Calculated properties

compound  space group  system  functional  remark  result  lab value
As1 Fe1 Se1  P2<sub>1</sub>/c, No. 14  -  r2SCAN  -  density 7.40 g/cm³; energy above competing phases 82 meV/atom; cohesive energy 3.56 eV/atom  density 7.24 g/cm³ (arsenopyrite type, 298 K, X-ray density)
Fe5 Ni3(201) surface  P4/mmm, No. 123  -  r2SCAN  -  surface energy 2.26 J/m2  -
Co5 Sc4 Ti1  P4/mmm, No. 123  -  r2SCAN  -  energy of the cheapest swap of two unlike atoms -0.08 eV  -
Cu7 Y2(10-14) surface  R-3m, No. 166  -  r2SCAN  -  surface energy 1.46 J/m2  -
N2 Si1 Sr1  P2<sub>1</sub>/c, No. 14  -  HSE06  -  calculated band gap 4.07 eV  optical gap 4.2 eV (roughly, at an unstated temperature)
erbium nickelate  P2<sub>1</sub>/c, No. 14  -  r2SCAN+U  4f moments left out  net magnetic moment 0.20 μB/atom  -
In3AsSe3  Cm  -  DD-RSH-CAM with spin-orbit coupling  -  calculated band gap 1.15 eV  -
Mo2 O6 V1  P4<sub>2</sub>/mnm, No. 136  -  HSE06  -  largest atomic moment 1.44 μB; magnetisation 0.00 T; lead of parallel spins over the best other order -11 meV per magnetic atom  -
Ga1 Li1 Mg1 Pd1(111) surface  F-43m, No. 216  -  r2SCAN+rVV10  perhaps lowered by a distortion  surface energy 0.91 J/m2  -
Ga2 Pd5 Y1(001) surface  I4/mmm, No. 139  -  r2SCAN  -  surface energy 1.52 J/m2  -
Ti<sub>2</sub>ZnN MAX phase  -  face: (0 0 1)  r2SCAN  -  surface energy of the lowest termination of (001) 1.53 J/m²; work function of the lowest termination of (001) 4.48 eV  -
monoclinic yttrium niobate  -  -  HSE06  -  calculated least direct gap 5.45 eV; density 5.56 g/cm³; energy above competing phases -99 meV/atom  optical gap 4.4 eV (luminescence excitation spectrum), density 5.52 g/cm³
AuV47N24  Cm  -  r2SCAN  -  volume 10.4 Å³/atom  -
Nb3 S2  I4/mmm, No. 139  -  r2SCAN  -  density 6.28 g/cm³; energy above competing phases 68 meV/atom; cohesive energy 5.91 eV/atom; states at Fermi level 0.35 per eV per atom  -
PrOS  Cmce  -  HSE06  4f levels left out  calculated band gap 2.41 eV  -
In1 Pd1 Sr1  Pnma, No. 62  -  r2SCAN  -  mean energy of a set of vacancies 1.20 eV  -
Os1 Re1(0001) surface  P-6m2, No. 187  -  r2SCAN  -  surface energy 3.00 J/m2  -
Cd3 Ir1 La3  R-3, No. 148  -  r2SCAN  -  formation energy -0.52 eV/atom  -
bismuthinite (bismuth trisulfide)  -  -  an optimally tuned hybrid with spin-orbit coupling  -  calculated band gap 1.41 eV  band gap 1.3 eV (orthorhombic)
Ge1 Th1(100) surface  Fm-3m, No. 225  -  r2SCAN  -  work function 3.89 eV  -
Ag2 Ge1 Mg1 S4  Pc, No. 7  -  r2SCAN+rVV10  -  bulk modulus 62 GPa  -
Ag2CdZn3Ga2S8  P1  -  HSE06  -  volume 21.5 Å³/atom  -
Li1 Na3 O5 W1  P-1, No. 2  -  r2SCAN  -  net magnetic moment 0.00 μB/atom  -
Fe1 Si1 Ta1  Pnma, No. 62  compare: elements  PBEsol  -  volume in PBEsol 13.04 Å³ per atom; formation energy in PBEsol -0.688 eV per atom; largest moment on an atom in PBEsol 0.00 μB  -
rubidium thulium double tungstate  P-3m1, No. 164  -  HSE06  -  formation energy -2.59 eV/atom  -
Hf2TaC3  Pnma  -  revTPSS  -  volume 11.8 Å³/atom  -
Cd1 Mg1 S1 Te1  R3m, No. 160  -  r2SCAN+rVV10  -  formation energy -0.95 eV/atom  -
Al6 Fe1  Cmcm, No. 63  interstitial N atom (N<sub>i</sub>)  r2SCAN  -  binding energy of one added N atom 1.37 eV; volume that one added N atom takes up 8.3 Å³; change of the cell's net moment with one N atom added 0.00 μB  -
Cr1 Ge7 Sn24 Te32  R3m, No. 160  -  r2SCAN+rVV10  -  bulk modulus 36 GPa  -
F1 S13 Sc10  Pm, No. 6  treated as non-magnetic  r2SCAN  -  density 3.23 g/cm³; cohesive energy 5.53 eV/atom; states at Fermi level 0.322 per eV per atom  -
As1 Ba1 F1 Zn1  P4/nmm, No. 129  -  r2SCANh  -  volume 21.4 Å³/atom  -
tantalum(V) oxide  Pmmn, No. 59  -  r2SCAN  -  shear modulus 62 GPa; Young's modulus 168 GPa  Ta2O5 (phase not stated): shear modulus 58 GPa (effective C44 of textured sputtered film, surface acoustic waves), Young's modulus 140 GPa (deposited film)